First-principles data

Within SevenNet-l3i5 (machine-learned potential), Au6PNbS8 (space group P-4m2) is found to have a V/N of 30.0 Å³/atom. Li3ScBi2 (space group P-3m1) (using the Li3YBi2 cell parameters) was studied in r2SCAN, where its average DOS within approximately ±0.2 eV of the Fermi level equals 0.109 states/eV per atom. Within PBEsol, Ti2Pt3Ni3 (space group Pmmm) (+0.5% axial strain in the [010] direction) (remark: doubtful: the average over energy may be far from the value at the Fermi level itself, and can even change the other way) is found to have an average DOS within approximately ±0.2 eV of the Fermi level of 0.335 states/eV per atom. W3S2Se2Te2 (space group P3m1) (P3m1 chemical order, 4% hetero-pairs) was studied in PET-OMAD-S+D3(BJ) (machine-learned potential), where its formation enthalpy equals -0.49 eV/atom. Within HSE06, Ba2SbBr (space group R-3m) is found to have a density of 4.607 g/cm^3, a nearest-neighbor distance averaged over all atoms of 3.459 angstrom, a unit cell dimension a of 5.011 angstrom and a mean bond length between the Sb site and its 6 nearest neighbours of 3.413 angstrom. Within PET-MAD-S 1.6+D3(BJ) (machine-learned potential), C22H14N2 (space group P21/c) (at 1.5 GPa) (remark: without LO-TO splitting) is found to have a maximum zone-center phonon frequency (no LO-TO splitting) of 3560 1/cm. ordered SnS0.4Se0.4Te0.2 (space group R3m) was studied in PBEsol, where its formation enthalpy equals -0.41 eV/atom. Within HSE06, Mg2CdSnSe4 (space group Pmm2) (using the Mg2PbSnSe4 cell parameters) is found to have a computed VBM–CBM gap of 0.00 eV. Within LDA, spinel Zr3N4 (remark: doubtful: it includes the strain energy of another functional's geometry) is found to have a formation enthalpy of -2.10 eV/atom. Within MACE-MPA-0 (machine-learned potential), MgZnO2 (space group Pm) is found to have a formation enthalpy of -2.17 eV/atom. Ti2Ir2Co2ZnGa (space group P-4m2) was studied in vdW-DF-C09, where its average DOS within approximately ±0.2 eV of the Fermi level equals 0.472 states/eV per atom, its spin polarization near EF equals 56.99 % and its largest local spin magnetic moment μ_spin equals 0.492 μB. KTiTe2 (space group R3m) was studied in HSE06, where its total magnetic moment per atom equals 0.25 μB/atom. Within PET-OMAD-S (machine-learned potential), NbW3Se6Te2 (space group P3m1) (remark: doubtful: it includes the strain energy of another functional's geometry) is found to have a formation enthalpy of -0.51 eV/atom. Cr3NbHf2N6 (space group P3m1) was studied in PBEsol, where its formation enthalpy equals -1.12 eV/atom. Within DD-PBE0, indium β-alumina (InAl11O17) (under biaxial strain of +2% in the (10-10) plane, other dimensions fixed) is found to have a computed direct gap Eg,dir of 6.091 eV. Within rev-vdW-DF2, Ge2TeSe (space group P4/mmm) is found to have an incompressibility of 54 GPa. When Ge2TeSe (alloy, R3m) is measured, the bulk modulus is 43 GPa (synchrotron powder XRD in a diamond anvil cell). Within RS-DDH, Mg4WTe3O16 (space group C2) (-3% (001) biaxial strain) is found to have a computed VBM–CBM gap of 5.09 eV. A 2D sheet of NpSO5 was studied in PBEsol (remark: doubtful), where its vacuum work function equals 6.30 eV. HgCd5Se3Te3 (space group Pm) was studied in HSE06, where its computed direct gap Eg,dir equals 0.757 eV. Within HSE06, Ni2AgCu5 (space group C2/m) (under biaxial strain of +2% in the (010) plane, other dimensions fixed) is found to have an average DOS within approximately ±0.2 eV of the Fermi level of 0.257 states/eV per atom, a spin polarization near EF of -15.02 % and a largest local spin magnetic moment μ_spin of 0.888 μB. Within r2SCAN, Sc2TiPd (space group P4/mmm) is found to have a formation enthalpy of -0.38 eV/atom. BaSr2Hg4 (space group Immm) was studied in r2SCAN, where its formation enthalpy equals -0.57 eV/atom. LiAgInTaTe4 (space group P222) was studied in PBEsol, where its average DOS within approximately ±0.2 eV of the Fermi level equals 0.556 states/eV per atom. Within PBEsol, Nb2Mo5 (space group C2/m) (remark: without LO-TO splitting) is found to have a maximum zone-center phonon frequency (no LO-TO splitting) of 266 1/cm. CoInGe (space group P4/nmm) was studied in MACE-MPA-0 (machine-learned potential) (remark: without LO-TO splitting), where its maximum zone-center phonon frequency (no LO-TO splitting) equals 201 1/cm. Within r²SCAN+D3(BJ), tetragonal BiOI is found to have an incompressibility of 35 GPa. Within PBEsol+DMFT, MnFe4Pt3Pd4 (space group Pmmm) (+4.5% shear strain between [100] and [010]) (remark: not the ground state) is found to have a largest paramagnetic-state d-shell local moment at long times of 3.873 μB and a largest instantaneous d-electron local moment of 3.984 μB. Within r2SCAN, Cs3O4F (space group I4/mmm) is found to have a density of 4.123 g/cm^3, a nearest-neighbor distance averaged over all atoms of 2.131 angstrom, a unit cell dimension a of 4.328 angstrom, a c lattice constant of 20.71 angstrom and an average Cs-site bond length (first coordination sphere) of 3.103 angstrom. Within MACE-MPA-0 (machine-learned potential), CoRu2Ni3GeSi5 (space group P4mm) is found to have a polycrystalline shear modulus in the Voigt-Reuss-Hill approximation of 67.83 GPa, a VRH Young's modulus of 179.7 GPa and a VRH Poisson's ratio of 0.325. MnPd4Ag (space group P-1) (using the MnPd4Cu cell parameters) was studied in r2SCAN, where its average DOS within approximately ±0.4 eV of the Fermi level equals 0.620 states/eV per atom and its largest local spin magnetic moment μ_spin equals 4.208 μB. Within r2SCAN, CaV2O4 (space group Cmcm) (remark: not the ground state; doubtful) is found to have a formation enthalpy of -2.72 eV/atom. H4CoO2Br2 (space group C2/m) was studied in HLE16, where its largest local spin magnetic moment μ_spin equals 2.521 μB.